* stannite Cu2CdGeSe4, -0.75% (110) biaxial strain: DFT-r2SCAN a 5.774 Å, c 11.00 Å, mass per unit volume 5.688 g cm⁻³, mean NN distance 2.432 Å, shortest Se–X distance (X in the first shell) 2.399 Å, distance from selenium to the furthest atom in its first coordination sphere 2.663 Å [measured: unstrained Cu2CdGeSe4 (I-42m): a = 5.75 Å; unstrained Cu2CdGeSe4 (α, stannite type, I-42m): density 5.45 g/cm³]
* Bi2Se (space group P-3m1), +3.6% uniaxial strain parallel to [11-20]: PBE+D3(BJ) a 4.169 Å, c 23.77 Å, mass per unit volume 9.011 g cm⁻³, mean NN distance 3.020 Å, shortest Se–X distance (X in the first shell) 2.935 Å, distance from selenium to the furthest atom in its first coordination sphere 3.239 Å
* Ti2Mo3Ni (space group Cm), at 3 GPa: DFT-PBE a 9.218 Å, lattice constant b 2.638 Å, c 8.418 Å, mass per unit volume 8.123 g cm⁻³, mean NN distance 2.617 Å, shortest Mo–X distance (X in the first shell) 2.584 Å
* hexagonal GeSb4Te7 (space group P-3m1), +1% (0001) biaxial strain: rVV10 a 4.422 Å, c 23.68 Å, mass per unit volume 6.016 g cm⁻³, mean NN distance 3.084 Å, shortest Sb–X distance (X in the first shell) 3.068 Å, distance from antimony to the furthest atom in its first coordination sphere 3.257 Å [measured: unstrained GeSb4Te7 (hexagonal, P-3m1): a = 4.21, c = 23.65 Å; unstrained GeSb4Te7 (trigonal, P-3m1): density 6.503 g/cm³ (calculated from lattice parameters)]